Simulation summary

Crystal  Space group  Case  Functional  Result  lab value
orthorhombic Ca3MoN4  Pmn21  -  HSE06  smallest HSE06 direct gap between the first and second conduction bands near the band edge (up to 5 eV) 0.07 eV  -
BiAs3  R-3m  -  r2SCAN  formation energy from the elements 0.01 eV/atom  -
triclinic V2P4S13  P-1  -  HSE06  calculated Eg^dir 2.38 eV  -
cubic NbV2  Fd-3m  (210)-oriented surface  r2SCAN  specific surface energy 2.82 J/m²  -
Sc3SbSe2  R-3m  -  r2SCAN  K0 79 GPa  -
orthorhombic TiTa2C  Cmmm  -  r²SCAN+rVV10  formation energy from the elements -0.40 eV/atom  -
trisodium oxybromide antiperovskite  -  -  r2SCAN  net magnetic moment μ 0.00 Bohr magnetons per atom  -
double perovskite Ba2CoMoO6  -  (111)-oriented surface  r2SCAN  DFT-r2SCAN adsorption energy of atomic hydrogen -0.50 eV; OH adsorption energy (r2SCAN) -0.799 eV; ΔE(H*) − ΔE(OH*) computed with r2SCAN 0.30 eV  -
orthorhombic PbAl2O4 (lead aluminate)  Ama2  -  HSE06  calculated energy band gap 5.32 eV  -
A15 Mo3Pt  Pm-3n  -  r2SCAN  formation energy from the elements -0.10 eV/atom  -
trigonal FeAs2O6  P-31m  -  HSE06  maximum atomic magnetic moment μ_max 3.56 Bohr magnetons; saturation magnetisation μ_0M_s 0.00 T; energy of the lowest non-ferromagnetic order relative to the ferromagnetic state -2 meV per magnetic atom  -
monoclinic Sc2Zr3O9  C2/m  -  HSE06  calculated energy band gap 3.55 eV  -
monoclinic Hf4CuGe4  C2/m  (112)-oriented surface  r2SCAN  specific surface energy 1.47 J/m²  -
orthorhombic MgFeCrO4  Imma  (110)-oriented surface  r²SCAN+U  adsorption energy E_ads of H2O on a surface metal or metalloid cation -0.54 eV; adsorption energy E_ads of CO on a surface metal or metalloid cation -0.24 eV; CO adsorption energy minus H2O adsorption energy on a metal/metalloid cation 0.30 eV  -
triclinic Na4FeO4 (sodium ferrate(IV))  P-1  -  HSE06  calculated Eg^dir 2.51 eV  -
monoclinic CuTaO3  C2/m  -  r2SCAN  r2SCAN electronic dielectric constant 4.90  -
trigonal Ca2(O2)F2  P-3m1  -  r²SCAN+rVV10  minimum splitting between the top two valence bands near the VBM 0.00 eV; energy separation between the VBM and the opposite-spin valence band edge 0.00 eV; vertical energy spacing from the valence band edge to the next band below 0.10 eV  -
monoclinic TbBi3Se6  P21/m  interstitial H atom (H(i))  the study of a defect (r²SCAN+rVV10, against HSE06's band edges)  ΔHf of the defect at EF = E_VBM + Eg/2 in its most favorable growth limit 1.45 eV; formation energy of H_i⁺ at the VBM 0.76 eV  -
orthorhombic AgBiI4 (silver bismuth tetraiodide)  Imma  -  HSE06 with spin-orbit coupling  calculated energy band gap 1.17 eV  AgBiI4 (rudorffite, hexagonal setting, R-3m): band gap 1.72 eV (powder, UV-vis diffuse reflectance)
rhombohedral BiScO3 (bismuth scandate)  R3c  -  r²SCANh  atomic volume 13.8 Å³ per atom  BiScO3 (C2): volume 13.73 Å³/atom (diffraction)
Mg32Si15As  Im-3m  -  r²SCANh  net magnetic moment μ 0.00 Bohr magnetons per atom  -
monoclinic LaPO4 (lanthanum phosphate)  P21/c  -  HSE06  calculated energy band gap 7.54 eV  optical gap 8.0 eV (host exciton creation energy near 10 K)
MnPd2Al4  R-3m  -  r2SCAN  maximum atomic magnetic moment μ_max 3.55 Bohr magnetons; saturation magnetisation μ_0M_s 0.00 T; spin polarization ratio at the Fermi energy (absolute value) 0.00 %; energy of the lowest non-ferromagnetic order relative to the ferromagnetic state -38 meV per magnetic atom  -
orthorhombic CoIn2  Fddd  -  PBEsol  modulus of rigidity 35 GPa; elastic modulus 94 GPa  -